DFT results

| compound | symmetry | case | experimental value | functional | remark | result |
|---|---|---|---|---|---|---|
| MgAl2CGe | P3m1 | at 6 GPa | - | BLYP | - | cell volume per atom 15.4 Å^3/atom |
| Si6 Ta1 Ti1 V1 | No. 3 | +2% biaxial strain in the (100) plane | - | PBEsol | - | cell volume per atom 14.1 Å^3/atom |
| Ni2CuSn | F-43m | at 6 GPa | - | PBEsol | - | DOS near E_F (about ±0.2 eV) 0.539 states/eV per atom; mean Fermi velocity ⟨v_F⟩ 6.270 10⁵ m/s |
| ordered Ba₀.₅Sr₀.₅ZrO₃ | No. 225 | at 8 GPa | - | PET-OMAD-S (machine-learned potential) | - | cell volume per atom 13.7 Å^3/atom |
| As1 Eu1 I1 Sr1 | No. 160 | +6.75% shear strain between [1-100] and [0001] | - | PBEsol | - | maximum local spin moment 6.600 μ_B; strain energy per atom 12.30 meV atom⁻¹; τ_shear 1.858 GPa |
| ordered Ge₀.₇Si₀.₃ | No. 160 | - | - | Tersoff (force field) | - | minimum optical phonon frequency ω_min at the Γ point (imaginary modes negative) 63.89 cm^-1 |
| Nb2PtPdSi2 | Pmn21 | +3% biaxial strain in the (001) plane | - | PBEsol | - | cell volume per atom 15.4 Å^3/atom |
| C1 Pb2 Si1 | No. 25 | -3.6% uniaxial strain along [001], other dimensions held | - | rev-vdW-DF2 | doubtful | strain energy per atom 5.410 meV atom⁻¹ |
| LaLuB6C6 | R3m | - | - | PBE+D3 | - | DOS near E_F (about ±0.4 eV) 0.209 states/eV per atom |
| chalcopyrite cadmium silicon diarsenide | - | - | band gap = 1.55 eV (chalcopyrite) | HSEsol | - | theoretical band-gap energy 1.41 eV |
| ordered Zr₀.₅Ti₀.₅O₂ | No. 51 | - | Zr0.5Ti0.5O2 (alloy, Pbcn): band gap = 3.65 eV (diffuse reflectance at room temperature) | r2SCAN | - | theoretical band-gap energy 2.45 eV |
| Cs1 F6 Rb1 Sn1 | No. 156 | +2% biaxial strain in the (10-10) plane | - | GLLB-SC | - | theoretical smallest direct gap 9.486 eV |
| Au1 Bi1 Hg2 | No. 216 | at 1.5 GPa | - | r2SCAN+rVV10 | - | DOS near E_F (about ±0.2 eV) 0.500 states/eV per atom; mean Fermi velocity ⟨v_F⟩ 8.305 10⁵ m/s |
| VTiCN | R3m | +1.2% uniaxial strain along [0001] | - | GFN1-xTB (tight binding) | - | strain energy per atom 0.940 meV atom⁻¹; longitudinal stress in uniaxial tension (+) or compression (−) 3.153 GPa |
| ordered Zn₃P₀.₅As₁.₅ | No. 166 | - | - | PBEsol | - | theoretical band-gap energy 0.00 eV |
| ordered GeS₀.₅Se₀.₅ | No. 31 | +2.4% biaxial strain in the (010) plane | - | rev-vdW-DF2 | - | strain energy per atom 6.746 meV atom⁻¹; mean in-plane stress σ_∥ (positive = tensile) 2.015 GPa |
| ordered Ge₀.₇₅Sn₀.₂₅ | No. 115 | -1% biaxial strain in the (100) plane | - | GFN1-xTB (tight binding) | - | strain energy per atom 1.740 meV atom⁻¹; mean in-plane stress σ_∥ (positive = tensile) -0.982 GPa |
| GeSi2O6 | C2 | +2% biaxial strain in the (001) plane | - | PBE | - | a 8.983 Å; b 5.105 Å; c-axis lattice parameter 5.533 Å; volumetric mass density 2.942 g/cm^3; avg. NN distance r_NN 1.645 Å; shortest Ge–X distance (X in the first shell) 1.753 Å |
| Cd3Al2Si3C2 | P-6m2 | at 3 GPa | - | LDA | - | DOS near E_F (about ±0.2 eV) 0.416 states/eV per atom |
| Al3 As1 P2 | No. 44 | - | - | r2SCAN | - | cell volume per atom 21.3 Å^3/atom |
| 6H-carborundum | No. 186 | - | formation enthalpy = -65.2 kJ/mol (6H, 298 K) | PBEsol | - | formation energy from the elements -0.27 eV per atom |
| Ru3 Si2 Y1 | No. 191 | +1.5% biaxial strain in the (10-10) plane | - | PET-MAD-S 1.6 (machine-learned potential) | - | strain energy per atom 7.219 meV atom⁻¹; mean in-plane stress σ_∥ (positive = tensile) 4.994 GPa |
| Mn1 O8 Zn6 | No. 225 | - | - | PBE+U | - | net magnetic moment μ 0.20 μB per atom |
| Ag12 Sb1 Sn3 | No. 25 | - | - | r2SCAN | - | cell volume per atom 19.0 Å^3/atom |
| rutile titanium(IV) oxide | No. 136 | -0.5% biaxial strain in the (001) plane | unstrained TiO2 (rutile, P42/mnm): highest zone-centre phonon = 826 cm⁻¹ (Raman-active B2g mode) | GFN1-xTB (tight binding) | without LO-TO splitting | ω_max(Γ) 679 cm^-1 |
| BiIn2GaSe6 | R3 | - | - | PBE0@PBE | - | theoretical band-gap energy 1.74 eV |
| Ag6SiMoO8 | R3 | +0.75% biaxial strain in the (10-10) plane | - | PET-OMat-S (machine-learned potential) | - | strain energy per atom 0.335 meV atom⁻¹; mean in-plane stress σ_∥ (positive = tensile) 0.427 GPa |
| Cd1 Cl4 Mn1 | - | ultrathin sheet, +2% uniaxial strain in its plane, at right angles to a shortest lattice vector | - | PBE | doubtful | orientationally averaged effective hole mass (harmonic average) 1.423 m₀ |
| θ-tantalum(III) nitride | - | +1.2% biaxial strain in the (0001) plane | - | PBEsol | without LO-TO splitting | ω_max(Γ) 540 cm^-1 |
| Si6O | P-31c | - | - | PBEsol | - | volumetric mass density 3.362 g/cm^3; avg. NN distance r_NN 2.257 Å; a 5.009 Å; c-axis lattice parameter 8.387 Å; avg. 1NN shell distance (Si site) 2.257 Å |
| carbon | - | ultrathin sheet, -0.8% biaxial strain in its plane | - | WC | without LO-TO splitting | ω_max(Γ) 1637 cm^-1 |
| Bi2 Ga2 Ge1 Te7 | No. 164 | - | - | PET-OMAD-S (machine-learned potential) | doubtful: it includes the strain energy of another functional's geometry | formation energy from the elements -0.14 eV per atom |